| Compound | Space group | Case | Theory | Remark | Result | measured |
|---|---|---|---|---|---|---|
| Ga₆PAs₅ | Cm | - | r2SCAN+D3(BJ) | doubtful: it includes the strain energy of another functional's geometry | heat of formation -0.4 eV/atom | - |
| intermetallic NbRu₂Ti | Fm3̄m | - | rSCAN | - | heat of formation -0.5 eV/atom | - |
| tungsten titanium vanadium oxide WTiV₂O₈ | Pm | - | PBE | - | lattice constant a 4.686 Å; b-axis length 2.918 Å; lattice constant c 9.389 Å; theoretical density 5.971 g/cm3; mean nearest-neighbour distance 1.921 Å; lattice parameter β (conventional cell) 91.02 deg | - |
| rhombohedral KNbO₃ | R3m | -1% biaxial strain parallel to (0001) | LDA | - | strain energy 2.599 meV/atom; avg. in-plane stress (+ = tension) -3.404 GPa | - |
| TiRu | P4/nmm | on the lattice of TiCu | PBEsol | - | theoretical Eg 0.0 eV | unstrained TiRu (B2, Pm-3m): band gap 0 eV (a metal, no gap) |
| hexagonal ReB₂ | P6₃/mmc | at 1.5 GPa | r2SCAN | - | electronic DOS in a window of about ±0.2 eV centered on the Fermi energy 0.196 states/eV per atom; melting temperature Tm 2606 K | ReB2 (P63/mmc) at ambient pressure: melting point 2673 K (thermal analysis) |
| ZrTi5N6 | C2/m | -3% biaxial strain in the (001) plane, other dimensions held | PBE | - | electronic DOS in a window of about ±0.4 eV centered on the Fermi energy 0.387 states/eV per atom; strain energy 41.37 meV/atom; avg. in-plane stress (+ = tension) -23.93 GPa | - |
| barium silver zirconium telluride BaAg₂ZrTe₄ | Cmm2 | uniaxial strain ∥ [100]: +3% | SevenNet-l3i5 (machine-learned potential) | - | wavenumber of the lowest-lying optical phonon at the Brillouin zone centre (negative if imaginary) 27.15 1/cm | - |
| chromium titanium tantalum carbide CrTi₂TaC₄ | Cmmm | uniaxial strain ∥ [001]: -1% | PBE | - | lattice constant a 6.097 Å; b-axis length 8.647 Å; lattice constant c 3.042 Å; theoretical density 7.801 g/cm3; mean nearest-neighbour distance 2.138 Å; minimum first-shell distance around Cr 2.114 Å | - |
| yttrium scandium gallium nitride YScGaN₃ | Imm2 | +1.5% biaxial strain parallel to (001) | PBEsol | - | theoretical minimum direct band gap 1.637 eV | - |
| AlB₃N₃P | Pmm2 | - | GFN1-xTB (tight binding) | - | wavenumber of the lowest-lying optical phonon at the Brillouin zone centre (negative if imaginary) -243.2 1/cm | - |
| zinc phosphide Zn₃P₂ | Ia3̄ | - | HSE06 | - | theoretical Eg 1.1 eV | Zn3P2 (tetragonal, P42/nmc): band gap 1.5 eV (direct) |
| rocksalt RbCl | - | +3% biaxial strain parallel to (001) | GW (G0W0@PBE) | - | theoretical minimum direct band gap 7.593 eV | unstrained RbCl (Fm-3m): band gap 8.3 eV |
| KNaMgF4 | I4mm | -1.2% biaxial strain in the (001) plane | revPBE+D3(BJ) | doubtful | hole conductivity effective mass (directional harmonic mean) 4.034 m_e | - |
| intermetallic Zr₂Ga₃Al₃ | I4̄m2 | -1.6% biaxial strain parallel to (001) | PBEsol | - | theoretical Eg 0.0 eV | - |
| ZnH₂O₂ | - | two-dimensional structure | PBEsol | - | effective mass of electrons 0.53 m_e | - |
| 4H-Ge | - | - | LDA | - | arithmetic mean of the Voigt and Reuss shear moduli 45.67 GPa; isotropic Young's modulus in the Voigt–Reuss–Hill (VRH) scheme 111.8 GPa; C11 134.3 GPa; C12 37.31 GPa; C13 30.94 GPa; C33 140.9 GPa | Ge (Fd-3m): shear modulus 56.4 GPa (treated as isotropic solid), Young's modulus 128 GPa |
| Au | Fm-3m | - | PET-OMAD-S (machine-learned potential) | - | bulk elastic modulus 161 GPa | bulk modulus 171 GPa (fcc, 298 K, from elastic constants) |
| β-quartz GeO₂ | - | - | HSE06@PBE | - | theoretical minimum direct band gap 4.923 eV | GeO2 (rutile, P42/mnm): optical gap 5.35 eV (direct-allowed transition) |
| Co₈Si₃Ge | Pm | FM state | PBE | - | electronic DOS in a window of about ±0.4 eV centered on the Fermi energy 0.993 states/eV per atom; near-EF spin polarization -13.46 %; maximum local spin moment 0.539 Bohr magnetons | - |
| NaGaSeTe | P6̄m2 | - | PBE+D3(BJ) | without LO-TO splitting | highest phonon wavenumber at q = 0 (without LO–TO splitting) 243 1/cm | - |
| HfSTe | - | two-dimensional structure | PBE | doubtful | workfunction 4.6 eV | - |
| lanthanum manganese silicide LaMn₂Si₂ | I4/mmm | +4.5% strain along the [110] axis, no transverse cell relaxation | PBE | - | mean nearest-neighbour distance 2.562 Å; minimum first-shell distance around Mn 2.413 Å; maximum distance from Mn to its first-shell neighbors 2.413 Å | - |
| Pd2Cu2InSnBi2 | P3m1 | - | PBEsol | - | mean atomic volume 20 Å³ per atom | - |
| W3MoS7Se | P3m1 | +1% biaxial strain in the (0001) plane | MACE-MPA-0+D3(BJ) (machine-learned potential) | - | strain energy 3.328 meV/atom; avg. in-plane stress (+ = tension) 2.888 GPa | - |
| zinc tungsten oxide ZnWO₄ | - | two-dimensional structure, strained +1% along both in-plane axes | PBEsol | - | theoretical Eg 3.4 eV | - |
| Fe3NiB2 | Fmm2 | +2% biaxial strain in the (001) plane, other dimensions held | LDA | - | theoretical Eg 0.0 eV | - |
| VPdTe₂S₂ | P2/m | - | r2SCAN | - | average V-site bond length (6 nearest neighbors) 2.575 Å | - |
| Sb₂SSeTe | - | two-dimensional structure, strained +1.5% along both in-plane axes | PBE | - | wavenumber of the lowest-lying optical phonon at the Brillouin zone centre (negative if imaginary) 35.08 1/cm | - |
| intermetallic MnFePtNi | P4mm | - | LDA | - | electronic DOS in a window of about ±0.4 eV centered on the Fermi energy 1.012 states/eV per atom; maximum local spin moment 2.825 Bohr magnetons | - |
| 3R-MoSSe | - | +3% strain along the [112̄0] axis, no transverse cell relaxation | vdW-DF2 | - | wavenumber of the lowest-lying optical phonon at the Brillouin zone centre (negative if imaginary) 170.2 1/cm | - |
| Al2PAs | Cm | -1.6% biaxial strain in the (001) plane | PBE | - | mean atomic volume 22 Å³ per atom | - |